Computed values

formula & space group & system & lab value & functional & remark & atomic volume [Å^3/atom] \\
\hline
CuInMg2Se4 & I-4 & at 6 GPa & - & r²SCAN & - & 23.2 \\
B2CS & I-42d & - & - & mBEEF & - & 8.7 \\
Pd7Ta6 & R-3m & - & - & GGA-PBEsol & - & 16.0 \\
GaPt2Sn & Fdd2 & - & - & r²SCAN & - & 18.5 \\
CoF6Rh & R-3 & - & - & r²SCAN & - & 11.8 \\
AgGaOS & P1 & P1 order with 60% unlike pairs & - & r²SCAN & doubtful: a label or description may not fit the structure that was computed & 17.1 \\
Cr3Hf2N6Zr & P-62m & - & - & GGA-PBEsol & - & 9.8 \\
Cs2NaO4Sb & I-4 & at 1 GPa & - & r²SCAN & - & 21.1 \\
ordered InCuHfSe2.5S0.5 & Pm & - & - & MACE-MPA-0 (machine-learned potential) & - & 24.5 \\
Ir2Ga2Sn & P-3m1 & - & - & PET-OMat-S (machine-learned potential) & - & 17.9 \\
Sc2O3 & R3m & - & Sc2O3 (Ia-3): volume = 11.80 Å³/atom (diffraction) & rigid-ion Morse (force field) & - & 12.7 \\
B4NP2As & P3m1 & - & - & r2SCAN0 & - & 10.6 \\